formula & space group & case & method & remark & result & experimental value \\
\hline
monoclinic Hg2Mg & C2/m & - & MACE-MPA-0 (machine-learned potential) & doubtful: it relaxed to a cell whose proportions differ from the given one's by over 8% & mean atomic volume 23 A^3/atom & Hg2Mg (I4/mmm): volume = 21.60 Å³/atom (diffraction) \\
ferroelectric lithium metatantalate(11-20) surface & - & t_film = 7.7 Å & HSE06@PBE & - & EA 3.2 eV & - \\
m-hafnium dioxide(001) surface & - & t_film = 13.2 Å & GGA-PBEsol & doubtful: it includes the strain energy of another functional's geometry & surface energy γ 1.7 J/m^2 & - \\
GeSi3 & Pm & neutral Si vacancy (site 3 of 9), 24-atom cell & GGA-PBEsol & - & calculated energy separation between the highest filled and lowest empty states 0.000 eV & - \\
hexagonal Ag2Ba2CS & P-6m2 & - & GGA-PBEsol & - & calculated VBM–CBM gap 0.0 eV & - \\
monoclinic GePd5Pt3Si7 & Pm & - & SCAN & doubtful: it includes the strain energy of another functional's geometry & formation enthalpy -0.7 eV atom⁻¹ & - \\
orthorhombic Ga5In2P7 & Imm2 & Hg_{Ga} (site 1 of 3), Hg doping level: 20% & r²SCAN & - & lattice parameter along the a axis 3.942 Å; b lattice parameter 28.14 Å; cell length c 5.638 Å; ⟨d⟩ from the doped site to its 4 NNs 2.521 Å; lattice volume change on a per-atom basis 2.844 % & - \\
WSeTe & P-3m1 & sheet, 1 layer & HSE06@PBE & doubtful & IP 5.4 eV & - \\